Simulation summary

DFT-r2SCAN gives Tl2CaO4 (Cmcm) a density of 8.78 g/cm³, an energy above competing phases of -1 meV/atom and a cohesive energy of 4.01 eV/atom. DFT-r2SCAN gives NaAc₂ReO₆ (Fm-3m) a volume of 13.5 Å³/atom. DFT-r2SCAN gives Fe₉Co₇ (Pm-3m) a formation energy of -0.20 eV/atom. DD-r2SCANH with spin-orbit coupling gives Li3AuC4 (R32) a calculated band gap of 4.15 eV. DFT-r2SCAN gives HoOF (R-3m) a formation energy of -4.25 eV/atom. As measured, it has a formation enthalpy of -1220 kJ/mol (powder, 298 K, oxide melt drop solution calorimetry). DFT-r2SCAN predicts that MnPtGe (Pnma) (nonmagnetic calculation) has a density of 13.24 g/cm³, a cohesive energy of 4.16 eV/atom and a states at Fermi level of 0.91 per eV per atom. DFT-PBE predicts that Zr₂CuIn₅ (I4/mmm) has a magnetic moment of 0.00 μB/atom. r2SCAN+rVV10 predicts that Sm₂ZrN₂S₂ (R-3m) has a density of 6.11 g/cm³ and an energy above competing phases of 516 meV/atom.